Calculated properties

triclinic mercury platinum iodide HgPt2I6 (P-1, No. 2) by HSE06 → calculated bandgap energy 1.6 eV
sulvanite-type Cu3TaSe4 (P-43m) by HSE06 → calculated bandgap energy 2.5 eV [expt.: band gap 2.36 eV (powder, optical measurement)]
tetragonal sodium cadmium hafnium fluoride Na2CdHfF8 (I-4, No. 82) by HSE06 → calculated bandgap energy 7.5 eV
rhombohedral AgSiAs (R3m, No. 160) by HSE06 → calculated bandgap energy 1.2 eV
rhombohedral radium zinc tungsten oxide Ra2ZnWO6 (R-3m, No. 166) by r²SCAN → calculated bandgap energy 3.4 eV
monoclinic NaTiO(PO4) (Cc, No. 9) by HSE06 → calculated bandgap energy 4.9 eV
antiperovskite Sr3SbN by r²SCAN → calculated bandgap energy 0.6 eV [expt.: optical gap 1.15 eV (at an unstated temperature, by diffuse reflectance, on a powder)]
tetragonal rubidium barium chloride Rb2BaCl4 (I-42d, No. 122) by r²SCAN0 → calculated bandgap energy 7.6 eV